zinc-blende AlP, +1.5% (001) biaxial strain by LDA (VWN) => calculated band gap 1.29 eV; vs experiment: unstrained AlP (F-43m): band gap = 2.45 eV (300 K)
WMoGe2Si2 in P4/mmm, no. 123 by GGA-PBEsol => energy of formation -0.32 eV/atom
rock-salt ZnO by revTPSS => volume 9.8 Å³/atom; vs experiment: ZnO (P63mc): volume = 11.80 Å³/atom (diffraction)
Ba2CuO2Br in R-3m, no. 166, same cell size and shape as Ba2CuO2Cl by GGA-PBEsol => mean distance to the nearest neighbour 2.288 Å, mean distance from the Br site to its 6 nearest neighbours 3.333 Å
ordered Cd0.5Zn0.5Se in P3m1, no. 156 by GGA-PBEsol (remark: without LO-TO splitting) => top optical phonon 209 cm-1
body-centered cubic Ba, pressure: 3 GPa by LDA => volume 41.5 Å³/atom; vs experiment: Ba (Im-3m) at ambient pressure: volume = 63.44 Å³/atom (300 K, diffraction)
antifluorite Mg2Sn by SCAN => lowest optical phonon at the zone centre (negative if imaginary) 190.2 cm⁻¹
GaAl2As2Sb in I-4m2, no. 119 by PET-OMat-S (machine-learned potential) => elastic constant C44 42.52 GPa, Poisson's ratio (Hill average) 0.254, Vickers hardness (empirical estimate) 5.065 GPa, longitudinal speed of sound in a polycrystal 4.896 km/s, transverse speed of sound in a polycrystal 2.812 km/s, elastic Debye temperature 314.7 K
RhAgCu2 in P3m1 by GGA-PBEsol (remark: doubtful) => resistivity from phonons at 300 K (along c) 12.07 μΩ cm
NbCu2Al in Fm-3m by PET-OMAD-S (machine-learned potential) => lowest optical phonon at the zone centre (negative if imaginary) 140.8 cm⁻¹
rock-salt MgS in Fm-3m, -1.5% uniaxial strain along [110] by GGA-PBE => energy relative to the unstrained cell 1.677 meV/atom, uniaxial stress, positive in tension -2.010 GPa
tetragonal TiH2 by GGA-PBEsol (remark: doubtful) => resistivity from phonons at 300 K (in the basal plane) 24.58 μΩ cm, resistivity from phonons at 300 K (along c) 22.64 μΩ cm, electron-phonon coupling constant λ 0.252; vs experiment: TiH2 (Fm-3m): resistivity = 71 μΩ cm (polycrystal, 298 K, AC impedance at 10 Hz)